First-principles data

At the r²SCAN level, TaPd (P4/nmm) shows an a of 3.287 Å, a c lattice constant of 6.068 Å, a ρ of 14.56 g/cc, an average distance from each atom to its closest neighbor of 2.694 Å and a mean interatomic distance between tantalum and its 14 nearest neighbouring atoms of 2.975 Å.
According to GGA-PBEsol, orthorhombic Zn4SSe2Te (Cmmm) has a bulk modulus B_0 of 80 GPa.
According to r²SCAN, VW3 (Fm-3m) has a volume per atom of 15 Å3/atom.
At the GGA-PBEsol level, monoclinic barium gallate (BaGa2O4) (P2_1) (on the lattice of SrGa2O4) (remark: without LO-TO splitting) shows a highest-frequency Γ mode without LO–TO splitting of 808 cm⁻¹.
According to GGA-PBEsol, cubic CaAgAs (F-43m) has a calculated band-gap energy of 0.0 eV.
According to r²SCAN, tetragonal Y2ZrN3 (I4/mmm) has a calculated band-gap energy of 0.0 eV.
At the r²SCAN level, tetragonal CoPt8 (I4/mmm) (at 15 GPa) (remark: doubtful: two programs disagree under PBEsol) shows a density of electronic states g(E) within roughly 0.2 eV on either side of the Fermi level of 0.987 states/eV per atom and a maximum site-projected spin moment of 2.291 μB.
According to r²SCAN+D3(BJ), tetragonal BaAuIn2Ge (I4mm) has a density of electronic states g(E) within roughly 0.2 eV on either side of the Fermi level of 0.300 states/eV per atom.
At the HSE level, rhombohedral ZnMoF6 (R-3) shows a calculated band-gap energy of 2.3 eV.
At the PET-MAD-S 1.6 (machine-learned potential) level, monoclinic HfSnSi2CGe3 (Cm) shows a volume per atom of 20 Å3/atom.
At the GW (G0W0 from HSE06) level, rhombohedral In2Al3N5 (R3m) (at 15 GPa) shows a calculated band-gap energy of 2.7 eV.
At the optB88-vdW level, monoclinic Rb2CaSnO4 (P2/m) shows a calculated band-gap energy of 1.8 eV.
At the GGA-PBEsol level, tetragonal Fe3CoSn8 (P422) (remark: doubtful) shows a minimum optical phonon frequency ω_min at the Γ point (imaginary modes negative) of 74.35 cm⁻¹.
According to GGA-PBEsol, CsZnSb (F-43m) has a minimum optical phonon frequency ω_min at the Γ point (imaginary modes negative) of 89.76 cm⁻¹.
According to r²SCAN, tetragonal lithium thiogallate (LiGaS2) (I-42d) (remark: without LO-TO splitting) has a highest-frequency Γ mode without LO–TO splitting of 380 cm⁻¹.
At the r²SCAN level, triclinic NaAlSnTeSe3 (P1) (at 4 GPa) (remark: without LO-TO splitting) shows a highest-frequency Γ mode without LO–TO splitting of 399 cm⁻¹.
According to HISS, cubic Sc4C3 (I-43d) has a calculated minimum direct band gap of 1.385 eV.
At the HSE level, rhombohedral MgScCu3Ag (R3m) shows a longitudinal sound speed in the polycrystalline material of 4.954 km s⁻¹, a transverse acoustic velocity v_T in polycrystalline form of 2.742 km s⁻¹ and an elastic Debye temperature θ_D of 360.8 K.
According to GGA-PBEsol, triclinic InGaAlBAsN3 (P1) has a G_H of 74.91 GPa, an E_Hill of 193.0 GPa, a highest Gamma-point phonon wavenumber of the calculated cell of 820.2 cm⁻¹, a mixing energy relative to InGaAlBAs4 and InGaAlBN4 in the I-4 structure of 203.6 meV per atom, an isotropic Poisson ratio (VRH) of 0.288 and a longitudinal sound speed in the polycrystalline material of 6.698 km s⁻¹.
According to r²SCAN, monoclinic Na2CdSiSeTe3 (Cm) (remark: without LO-TO splitting) has a highest-frequency Γ mode without LO–TO splitting of 408 cm⁻¹.
According to rev-vdW-DF2, α-yttrium fluorosulfide has a volume per atom of 16 Å3/atom. Experimentally, YSF (P63/mmc) has a volume of 19.75 Å³/atom (diffraction).
At the HSE level, trigonal Pd3Ge2 (P-3m1) shows a volume per atom of 16 Å3/atom.
At the GGA-PBEsol level, tetragonal Ti2Pt2TlSb (I-42d) shows a minimum optical phonon frequency ω_min at the Γ point (imaginary modes negative) of 65.26 cm⁻¹.
At the revTPSS level, rhombohedral barium titanate (remark: doubtful: it includes the strain energy of another functional's geometry) shows a formation enthalpy of -3.2 eV/atom. As measured, BaTiO3 (P4mm) has a formation enthalpy of -1659.8 kJ/mol (298 K).